DFT results

AlAs, (110) film, about 8 Å thick; DFT (PBEsol); a 4.017 Å; lattice parameter b 5.680 Å; mean distance to the closest neighbouring atom 2.438 Å; vertical height h between the lowest and highest atoms 6.523 Å
titania(B); DFT (PBEsol); a 12.18 Å; lattice parameter b 3.734 Å; lattice parameter c 6.537 Å; ρ 3.732 g/cc; mean distance to the closest neighbouring atom 1.852 Å; ∠(a, c) of the conventional cell 107.0 deg; vs observed: a = 12.197, b = 3.754, c = 6.535 Å (on the paper's own axes), density 3.73 g/cm³ (TiO2(B), monoclinic)
Ga3Zr in I4/mmm, no. 139; r2SCAN meta-GGA; a 3.884 Å; lattice parameter c 9.114 Å; vs observed: a = 3.971, c = 8.729 Å (diffraction)
AlScAs2 in R-3m, no. 166, S atom occupying an As lattice site, 12.5% S doping; DFT (PBE); a 3.779 Å; lattice parameter c 18.92 Å; average distance from the impurity site to the 6 nearest atoms 2.732 Å; relative change in volume per atom -1.016 %